Computed values

* MnFe₂Al (I4/mmm, tetragonal), under biaxial strain of +1.5% in the (100) plane, other dimensions fixed: LDA magnetic moment per atom 0.00 μ_B/atom; vs lab value: unstrained MnFe2Al (Fm-3m): saturation moment per atom 0.395 μB (magnetization)
* SnTe, sheet: SevenNet-l3i5 (machine-learned potential) enthalpy of formation -0.22 eV atom⁻¹
* LiNiO₂ (C2/m, monoclinic), (100) biaxial strain, ε = +3%: PBE magnetic moment per atom 0.25 μ_B/atom
* ordered In₀.₅Ga₀.₅P (P3m1, trigonal), (0001) biaxial strain, ε = +1.6%: WC+SOC calculated direct band gap 0.463 eV; vs lab value: unstrained In0.5Ga0.5P (alloy, F-43m): band gap 1.9 eV (298 K, direct, random alloy (disordered Ga/In))
* W4MoC5 (Cm), at 10 GPa: PET-MAD-S 1.6 (machine-learned potential) volume per atom 10.2 Å3/atom
* ordered Ga₀.₇₅Al₀.₂₅N (P4̄3m, cubic), (001) biaxial strain, ε = +1.6%: PET-MAD-S 1.6+D3(BJ) (machine-learned potential) energy difference ΔE with respect to the unstrained lattice 4.774 meV atom⁻¹, mean in-plane normal stress in the tension-positive convention 4.223 GPa
* HfZrP2F2, sheet: PBEsol (remark: doubtful) electron effective mass 0.47 m₀
* HfSiO₄ (Cmmm, orthorhombic): MACE-MPA-0 (machine-learned potential) volume per atom 10.2 Å3/atom; vs lab value: HfSiO4 (I41/amd): volume 10.73 Å³/atom (diffraction)
* Mn2Hf2Ti2Si5 (Ibam): PBE calculated gap between occupied and unoccupied bands at the sampled k-points (may overestimate the band gap, reported as 0 below 0.1 eV) 0.00 eV
* InGaAl2Se6 (P-3m1): LDA calculated band-gap energy 0.00 eV
* Au2ScGaS4 (P-3m1): SevenNet-0 (machine-learned potential) elastic tensor component C44 9.48 GPa, VRH Poisson's ratio 0.345, aggregate compressional wave velocity VP 3.670 km s⁻¹, speed of sound (shear waves, polycrystal) 1.785 km s⁻¹, Debye characteristic temperature from elastic data 211.6 K
* Pb2ZnF6 (I4/mmm): LDA bulk modulus B 92 GPa
* PbAl₂ZrO₆ (P4/mmm, tetragonal): SCAN volume per atom 10.1 Å3/atom
* AlB₅P₆ (P6̄2m, hexagonal): LDA volume per atom 16.3 Å3/atom
* double perovskite Ba2ScTaO6 (Fm-3m): PBEsol calculated direct band gap 3.077 eV; vs lab value: band gap 4.66 eV (powder, diffuse reflectance)
* WMoO6 (P4/nmm), at 5 GPa: HSE06@PBE calculated band-gap energy 1.81 eV